Simulation summary

In3Au3Ni3Ag [P3m1, No. 156] by r2SCAN -> ρ_calc 11.52 g/cm3, mean distance to the closest neighbouring atom 2.584 angstrom, unit-cell edge length a 4.330 angstrom, lattice parameter c 10.83 angstrom, average Ag-site bond length (11 nearest neighbors) 2.845 angstrom
CeVO4 (cerium vanadate) [I41/a, No. 88] by CHGNet 0.3.0 (machine-learned potential) -> mean atomic volume 13.2 A^3/atom; vs lab value: CeVO4 (I41/amd): volume = 14.83 Å³/atom (diffraction)